formula & symmetry & case & theory & calculated largest spacing between adjacent energy levels near the Fermi level [eV] & calculated E_gap (HOMO-LUMO) [eV] & expt. \\
\hline
4H-SnS2 & P63mc & - & hybrid DFT (HSE06) & 2.182 & 2.182 & band gap = 2.22 eV (4-layer polytype, optical absorption) \\
Cd3HgTe4 & I-42m & Sb substitutional on Cd (site 2 of 2), 1 out of 15 & hybrid DFT (HSE06) & 1.074 & 0.000 & Cd0.75Hg0.25Te (alloy, F-43m): optical gap = 1.03 eV (film, electrodeposited, annealed at 300 C, optical absorption) \\